formula  symmetry  system  method  remark  result  experiment
Hf2GeSiO8  I-4  -  HSE06@PBE  -  computed min. direct gap 6.692 eV  -
MgNiTi2O6  R3  -  SevenNet-l3i5+D3(BJ) (machine-learned potential)  -  C44 69.79 GPa; VRH Poisson's ratio 0.314; polycrystalline longitudinal sound velocity 7.785 km s⁻¹; transverse wave speed cT in a polycrystalline solid 4.052 km s⁻¹; elastic Debye temperature θD 621.5 K  -
BiSbSe3  -  atomically thin sheet  rSCAN  -  computed min. direct gap 1.275 eV  -
WMo  Cmmm  (100) plane strained biaxially by +1%  DFT-PBE  without LO-TO splitting  highest-frequency Γ mode without LO–TO splitting 232 cm^-1  -
PtVGeSi  Pm  -  DFT-PBE  -  enthalpy of formation -0.39 eV atom⁻¹  -
PbAl2ZrO6  R32  -  DFT (r2SCAN)  -  enthalpy of formation -2.85 eV atom⁻¹  -
RuPd2NiSi4  Pm  -2.4% uniaxial strain along [100]  DFT-PBE  -  computed band-gap energy 0.00 eV  -
4H-SiC  P63mc  -0.5% biaxial strain in the (0001) plane  HSE06@PBE  -  computed min. direct gap 4.405 eV  unstrained SiC (cubic, F-43m): smallest direct gap = 6.0 eV (300 K)
CdHgBeTe3  P3m1  -1.5% strain applied along the [1-100] axis  RPBE  -  conduction-band effective mass 0.07 m0  -
wurtzite ZnS  P63mc  -2% biaxial strain in the (0001) plane  DFT-PBE  -  computed min. direct gap 2.091 eV  unstrained ZnS (2H, P63mc): band gap = 3.91 eV (2 K, gap at Gamma)
FePtNi2  P2/m  -  MACE-MPA-0 (machine-learned potential)  without LO-TO splitting  highest-frequency Γ mode without LO–TO splitting 258 cm^-1  -
WO3  P4/nmm  -  DFT-PBE  -  atomic volume 14.1 A^3/atom  volume = 13.83 Å³/atom (diffraction)
paraelectric hexagonal YGaO3  -  -  rSCAN  -  enthalpy of formation -2.99 eV atom⁻¹  -
ThIr5  P6/mmm  -  DFT (LDA)  -  computed band-gap energy 0.00 eV  band gap = 0 eV (D2_d, a metal, no gap)
Ge3Si5  Amm2  (001) plane strained biaxially by +1.5%  CHGNet 0.3.0 (machine-learned potential)  -  atomic volume 21.8 A^3/atom  -
W3MoS8  -  atomically thin sheet, uniaxially strained in-plane by +1%, normal to a shortest lattice vector  DFT-PBEsol  -  average nearest-neighbor distance ⟨dNN⟩ 2.397 Å; thickness d from the bottommost to the topmost atom 3.123 Å; shortest bond length from Mo to its first coordination sphere 2.397 Å; largest Mo–ligand distance in the first coordination shell 2.406 Å; in-plane strain perpendicular to the loading direction -0.203 %  -
h-BN  -  [11-20], [1-100] shear strain component = +1.5%  optB88-vdW  without LO-TO splitting  highest-frequency Γ mode without LO–TO splitting 1362 cm^-1  unstrained BN (hexagonal, AA' stacking, P63/mmc): highest zone-centre phonon = 1366 cm⁻¹ (Raman spectroscopy)
MnSe  R-3m  (0001) plane strained biaxially by -2%  WC  -  largest single-site spin moment (m_max) 4.150 Bohr magnetons  -
Zn2SnSiO6  R3  +3% biaxial strain in the (11-20) plane  DFT (LDA)  -  hole eff. mass (directional harmonic avg.) 2.016 m0; elastic strain energy 18.59 meV/atom; ⟨σ∥⟩ (tension positive) 9.803 GPa  -
rock-salt TiC  Fm-3m  -  DFT-PBE  -  density of states N(E) averaged over approximately EF ± 0.2 eV 0.150 states/eV per atom; average electron speed at the Fermi level 5.684 10⁵ m/s; shear modulus (VRH average) 183.1 GPa; E_Hill 442.2 GPa; C12 119.0 GPa; C44 172.6 GPa  shear modulus = 186 GPa (single crystal, 298 K, carbon-deficient, C/Ti 0.91), Young's modulus = 448 GPa (298 K), C12 = 113 GPa, C44 = 175 GPa (NaCl structure)
Ca2CoGa3  Fmmm  -  DFT-PBE  -  enthalpy of formation -0.33 eV atom⁻¹  -
Au2In2SeS3  C2  -  AM05  -  computed min. direct gap 1.406 eV  -
SnSi3O8  Pmmm  (001) plane strained biaxially by -1%  PBEsol+D3  -  computed min. direct gap 3.136 eV  -
Sc2RuFeO6  R3  -  PET-OMat-S (machine-learned potential)  -  atomic volume 11.3 A^3/atom  -
SnGeSi2O8  Imm2  +1.5% uniaxial strain along [010]  AM05  -  hole eff. mass (directional harmonic avg.) 1.385 m0; elastic strain energy 2.331 meV/atom; applied uniaxial stress (σ > 0 for tension) 5.689 GPa  -
AlBNP  P-6m2  -  r2SCAN+D3(BJ)  -  atomic volume 15.6 A^3/atom  -
CaCuNiP2  I-4m2  -  MACE-MPA-0 (machine-learned potential)  without LO-TO splitting  highest-frequency Γ mode without LO–TO splitting 314 cm^-1  -
cubic perovskite PbSnO3  -  -  DFT-PBE  doubtful  hole eff. mass (directional harmonic avg.) 1.871 m0  -
Sn2Ge3Si3  Pm  -  PET-OMat-S (machine-learned potential)  -  lowest optical-branch frequency at the BZ center (negative for an imaginary mode) 31.70 cm^-1  -
hcp Nb  P63/mmc  -  DFT-PBE  without LO-TO splitting  highest-frequency Γ mode without LO–TO splitting 238 cm^-1  -
Pb2ZrTiO6  P4mm  -  DFT-PBEsol  -  lowest optical-branch frequency at the BZ center (negative for an imaginary mode) 40.65 cm^-1; one-third of the trace of the high-frequency dielectric tensor 6.537; n∞ (orientational average) 2.557; ne − no -0.083  PbZr0.5Ti0.5O3 (alloy, P4mm): refractive index = 2.54 (film, ellipsometry at 633 nm); PbZr0.5Ti0.5O3 (perovskite, P4mm): electronic permittivity = 5.64 (film, spectroscopic ellipsometry)
rutile-type SiO2  -  -  PET-OMat-S (machine-learned potential)  -  relative energy E_rel (reference: P1 structure) 152.8 meV/atom  -